First-principles data

Formula & Symmetry & Case & Functional & Remark & Result & measured \\
\hline
AlIrRuTi & F-43m, no. 216 & - & MACE-MPA-0 (machine-learned potential) & - & volume 14.2 Å³/atom & - \\
Zr6N5 & C2/m, no. 12 & - & DFT (r2SCAN) & - & energy of formation -1.80 eV/atom & - \\
C2N2H5Cl & Cmc2_1, no. 36 & nanosheet, 3 ML & HISS & - & calculated band gap 5.60 eV & - \\
TiSnPtS6 & R3 & sheet, 2 layers & r2SCAN+D3(BJ) & - & hole mass (harmonic mean over directions) 0.512 m_e & - \\
AlCu2Ca & - & (11-20) surface slab, ≈10-Å-thick layer & DFT-PBEsol & - & density of states within about 0.2 eV of the Fermi level 0.567 states/eV per atom & - \\
Co3Sc2Si & P6_3/mmc, no. 194 & Ge_{Si}, site fraction 1/6 & DFT-PBEsol & - & substitution energy 0.58 eV & - \\
Zn2Ca3Sr & P4mm, no. 99 & neutral V_{Ca} (13-fold site), supercell size: 24 atoms, reference: pure elements & PBEsol+D3(BJ) & doubtful: it includes the strain energy of another functional's geometry & defect formation energy 1.93 eV & - \\
AlGa7N8 & P3m1, no. 156 & C_{N} (site 6 of 8), 4.17% C doping & hybrid DFT (HSE06) & doubtful & calculated widest gap near the Fermi level 2.834 eV & - \\
potassium dichloroiodate(I) & C2/c, no. 15 & neutral K_{i}, calculated in a cell of 32 atoms & hybrid DFT (HSE06) & - & calculated widest gap near the Fermi level 2.058 eV; net spin moment of the cell 1 μB; largest spin moment on one atom 0.172 μB & - \\
Ti2Ni-type RhHf2 & - & Ta_{Hf} (6-fold site), site fraction 1/16 & HSE12s & - & density of states within about 0.4 eV of the Fermi level 0.662 states/eV per atom & - \\
HfScP2 & I4_1/amd, no. 141 & - & hybrid DFT (HSE06) & - & density of states within about 0.4 eV of the Fermi level 0.267 states/eV per atom & - \\
Cu4Ag & P4/mmm, no. 123 & - & hybrid DFT (HSE06) & - & density of states within about 0.2 eV of the Fermi level 0.238 states/eV per atom & - \\
AgAuLa2Mg4(1 1 0) & Amm2, no. 38 & 9.9 Å thick layer & WC & - & calculated band gap 0.00 eV & - \\
lacunar spinel V4GeSe8 & F-43m & (001) surface, 10.0 Å film & BLYP & - & net moment 0.34 μB/atom & - \\
Ge2Si2C & Imm2 & (100) surface, 5.4 Å film & DFT-PBEsol & doubtful: the cells may differ in a second way, such as a distortion that only some of them made, so their differences needn't come from the stated change & work function 4.74 eV & - \\
Mn2Au9Ag & P4/mmm & neutral Mn vacancy, 24-atom cell, from the pure elements & DFT-PBEsol & not the ground state & defect formation energy 0.29 eV & - \\
double perovskite ReLa2LiO6(0 1 0) & - & 11.3 Å thick layer & DFT-PBEsol & - & density of states within about 0.2 eV of the Fermi level 0.322 states/eV per atom; spin polarisation near the Fermi level 95.06 % & - \\
Ca4SrS5(0 1 0) & C2/m, no. 12 & 8.1 Å thick layer & hybrid DFT (HSE06) & - & surface energy 0.92 J/m2 & - \\
V2FeGa & Ama2 & neutral V vacancy (site 2 of 2), 32-atom cell, from the pure elements & hybrid DFT (HSE06) & doubtful: it includes the strain energy of another functional's geometry & defect formation energy 3.03 eV & - \\
vacancy-ordered double perovskite cesium hexabromotellurate & - & neutral V_{Br}, calculated in a cell of 36 atoms & DFT-PBEsol & doubtful & calculated widest gap near the Fermi level 0.897 eV & undoped Cs2TeBr6 (Fm-3m): optical gap 2.2 eV (optical) \\
stannite CZTSe & - & Bi_{Cu}, site fraction 1/10 & r2SCAN+SOC & doubtful & substitution energy 2.26 eV & - \\
TlCaSbCl6 & P312, no. 149 & - & DFT-PBEsol & - & bulk modulus 16 GPa & - \\
Sn3Pd3Mg2(10-11) & P6_3/mcm, no. 193 & 10.9 Å thick layer & hybrid DFT (HSE06) & doubtful: it includes the strain energy of another functional's geometry & surface energy 0.72 J/m2 & - \\
SnGe6 & Imm2, no. 44 & As_{Ge} (site 2 of 7), site fraction 1/24 & PET-OMat-S (machine-learned potential) & - & substitution energy 0.21 eV & - \\